Simulation summary

| Compound | Symmetry | Functional | Result | measured |
|---|---|---|---|---|
| Mo<sub>6</sub>Th<sub>2</sub>SrK<sub>2</sub>O<sub>24</sub> | P-1 | hybrid DFT (HSE06) | theoretical E<sub>g</sub> (direct) 4.17 eV; theoretical E<sub>g</sub> (with SOC) 4.15 eV; crystal density 5.28 g/cm³; formation energy with respect to competing phases 52 meV atom⁻¹ | - |
| CuC<sub>2</sub>O<sub>2</sub>N<sub>4</sub>H | P2<sub>1</sub>2<sub>1</sub>2<sub>1</sub> | hybrid DFT (HSE06) | theoretical E<sub>g</sub> (direct) 2.01 eV | - |
| Cd<sub>4</sub>TeSe<sub>2</sub>S | I-42m | hybrid DFT (HSE06) | theoretical E<sub>g</sub> (direct) 1.56 eV; theoretical E<sub>g</sub> (with SOC) 1.42 eV | - |
| RbNaO | P4/nmm | hybrid DFT (HSE06) | theoretical E<sub>g</sub> (direct) 3.80 eV | - |
| chalcopyrite AlCuS<sub>2</sub> | - | hybrid DFT (HSE06) | theoretical E<sub>g</sub> (direct) 3.17 eV | band gap 3.5 eV (chalcopyrite, 298 K) |
| Sc<sub>2</sub>GeTe<sub>4</sub> | C2/m | hybrid DFT (HSE06) | theoretical E<sub>g</sub> (direct) 1.56 eV; theoretical E<sub>g</sub> (with SOC) 1.22 eV; crystal density 5.36 g/cm³; formation energy with respect to competing phases 43 meV atom⁻¹ | - |
| Cu2CdS2 | P-3m1 | hybrid DFT (HSE06) | theoretical E<sub>g</sub> (direct) 1.28 eV; theoretical E<sub>g</sub> (with SOC) 0.98 eV | - |
| GaYBa<sub>2</sub>Te<sub>5</sub> | Cmc2<sub>1</sub> | hybrid DFT (HSE06) | theoretical E<sub>g</sub> (direct) 1.08 eV | band gap 1.08 eV (powder, diffuse reflectance) |
| La<sub>2</sub>SrO<sub>4</sub> | Fd-3m | hybrid DFT (HSE06) | theoretical E<sub>g</sub> (direct) 5.14 eV | - |
| Y<sub>3</sub>WP<sub>4</sub>O<sub>16</sub> | P1 | hybrid DFT (HSE06) | theoretical E<sub>g</sub> (direct) 3.69 eV | - |
| MoCa<sub>3</sub>O<sub>6</sub> | P2<sub>1</sub>/c | hybrid DFT (HSE06) | theoretical E<sub>g</sub> (direct) 4.00 eV; theoretical E<sub>g</sub> (with SOC) 3.80 eV | - |
| ZnGeAsP | Cc | hybrid DFT (HSE06) | theoretical E<sub>g</sub> (direct) 1.68 eV | - |